Computed values

We ran PBEsol on Ga7P3N2Sb2 (R3m, No. 160) and found that its volume is 19.6 Å³ per atom. We ran TASK on Sc2InAlN4 (P4mm, No. 99) and found that its electron effective mass m* is 0.34 m₀. When WRuCu2 (I-4m2, No. 119) is calculated with LDA (remark: doubtful: it includes the strain energy of another functional's geometry), the formation energy per atom is 0.18 eV atom⁻¹. When AlB4N3P2 (R3m, No. 160) (ε_biax = -3% in the (0001) plane) is calculated with PET-OMAD-S (machine-learned potential), the total energy per atom referenced to zero strain is 26.27 meV per atom and the ⟨σ∥⟩ (tension positive) is -16.22 GPa. When full-Heusler Co2FeAl (ε_biax = -3% in the (001) plane) is calculated with PBEsol+SOC, the density of states within about 0.2 eV of the Fermi energy is 0.389 states/eV per atom, the maximum site-projected spin moment is 2.670 μ_B and the maximum on-site orbital magnetic moment (absolute value) is 0.051 μ_B. In experiments on CoFe0.5Al0.5 (Pm-3m), the ordered moment is 2.68 μB (film, 10 nm, for Fe, 300 K, XMCD sum rules). When Hf3GeO8 (I-42m, No. 121) is calculated with CHGNet 0.3.0 (machine-learned potential), the volume is 11.0 Å³ per atom. When NiSn2 (Fm-3m, No. 225) is calculated with OFR2, the volume is 19.9 Å³ per atom. When MgAg2SnS4 (P-42m, No. 111) is calculated with PBEsol, the stiffness matrix element C13 is 55.65 GPa, the stiffness matrix element C33 is 75.58 GPa, the stiffness matrix element C44 is 22.11 GPa, the ν_VRH is 0.385, the longitudinal acoustic velocity (polycrystalline average) is 4.347 km/s and the transverse sound velocity vt of the polycrystalline aggregate is 1.879 km/s. When SrPd7 (Fm-3m) is calculated with HSE06, the volume is 16.5 Å³ per atom. When CaPdTe (F-43m, No. 216) is calculated with WC, the volume is 23.9 Å³ per atom. When Ti6O (P-31m, No. 162) is calculated with PBEsol, the wavenumber of the lowest-lying optical phonon at the Brillouin zone centre (negative if imaginary) is 145.4 1/cm. When Sc2TiN3 (Immm, No. 71) is calculated with PET-OMAD-S (machine-learned potential), the wavenumber of the lowest-lying optical phonon at the Brillouin zone centre (negative if imaginary) is 239.8 1/cm. When InGaP2 (P3m1) is calculated with GFN1-xTB (tight binding), the volume is 24.1 Å³ per atom. When Sc2ZrIn (Pmm2) is calculated with r²SCAN, the volume is 23.2 Å³ per atom. We ran M06-SX on In4AlGaP4Sb2 (P1, No. 1) (in the unit cell of In4AlGaAs4Sb2) and found that its calculated energy gap is 0.49 eV. When Rb2HgBr3Cl (Cm, No. 8) is calculated with r²SCAN (remark: doubtful: two programs disagree under PBEsol), the unit cell dimension a is 15.39 angstrom, the cell parameter along the b axis is 4.520 angstrom and the c-axis lattice parameter is 8.233 angstrom. We ran PBEsol on wurtzite BeS (P63mc) (+2% biaxial strain in the (0001) plane) and found that its wavenumber of the lowest-lying optical phonon at the Brillouin zone centre (negative if imaginary) is 160.2 1/cm, its κl,avg (300 K) is 102.6 W/m-K, its basal-plane (⊥ c) lattice thermal conductivity at T = 300 K is 101.8 W/m-K, its κL along the c axis at 300 K is 104.1 W/m-K and its κl,avg (300 K, no isotope scattering) is 108.6 W/m-K. We ran PBEsol on BaPtSn3 (I4mm, No. 107) (remark: without LO-TO splitting) and found that its top zone-centre optical mode is 175 1/cm. When 6H-ZnS (P = 1.5 GPa) is calculated with r2SCANh, the calculated energy gap is 3.52 eV. In experiments on ZnS (6H, P63mc) at ambient pressure, the band gap is 3.84 eV. We ran MACE-MPA-0+D3(BJ) (machine-learned potential) on SrAl2S4 (I422, No. 97) and found that its bulk modulus B0 is 44 GPa. When Sc2InYN4 (R3m) is calculated with vdW-DF-cx, the formation energy per atom is -1.50 eV atom⁻¹. When GaAl6P6As (R3m, No. 160) is calculated with HLE16, the calculated direct band gap is 2.381 eV. When MnSiO3 (R-3, No. 148) (in the unit cell of MnGeO3) is calculated with BLYP, the calculated energy gap is 2.45 eV. We ran TASK on RbLi2Bi (Fm-3m, No. 225) and found that its orientationally averaged effective hole mass (harmonic average) is 0.279 m₀. When ScAlN2 (Pmmn) is calculated with PET-OMAD-S (machine-learned potential), the volume is 9.8 Å³ per atom. We ran HSE06 on LaScSb (P4/nmm, No. 129) and found that its volume is 28.5 Å³ per atom. We ran r2SCAN+D3(BJ) on Sb2S2Se (R-3m, No. 166) and found that its volume is 25.1 Å³ per atom. We ran HSE06 on SnGeSb2S5 (R3m, No. 160) and found that its calculated energy gap is 0.15 eV. When InAlGa2Sb4 (Amm2, No. 38) is calculated with r²SCAN, the wavenumber of the lowest-lying optical phonon at the Brillouin zone centre (negative if imaginary) is 36.93 1/cm. We ran AM05 on BaMgAu2Al2 (P-3m1, No. 164) and found that its volume is 22.8 Å³ per atom. When ScAlGe (P-62m) is calculated with rSCAN, the density of states within about 0.2 eV of the Fermi energy is 0.395 states/eV per atom. We ran r2SCAN+D3(BJ) on SiS2 (P21/c, No. 14) and found that its mean bond length at the Si site for 4-fold coordination is 2.133 angstrom.